Computed values

BaHgSe2 (Amm2), +2% uniaxial strain along [100] | GGA-PBEsol | calculated band gap E_g: 1.1 eV [measured: unstrained BaHgSe2 (Pmc21): band gap = 1.56 eV (optical diffuse reflectance spectroscopy)]
double perovskite Ba₂LiO₆Re (Fm3̄m) | DSH | calculated band gap E_g: 4.0 eV
CdGaSbSe (R3m), (0001) in-plane biaxial strain of -2% | r²SCAN0 | calculated band gap E_g: 1.7 eV
ZrRu2Si (Fm-3m), -3% uniaxial strain along [001], other dimensions held | GW (G₀W₀@r²SCAN) | calculated band gap E_g: 0.5 eV
AgLa₂Mg (Amm2) | PBEsol+SOC | calculated band gap E_g: 0.0 eV
scheelite lutetium orthovanadate | r²SCAN+D3(BJ)-ATM | calculated band gap E_g: 2.9 eV [measured: LuVO4 (I41/amd): band gap = 3.8 eV (single crystal)]
MoSe₃TeZr (P3m1), +1% biaxial strain in (0001), no Poisson relaxation | HSE | calculated band gap E_g: 0.0 eV
cubic double perovskite strontium aluminum niobate | SCAN | calculated band gap E_g: 3.6 eV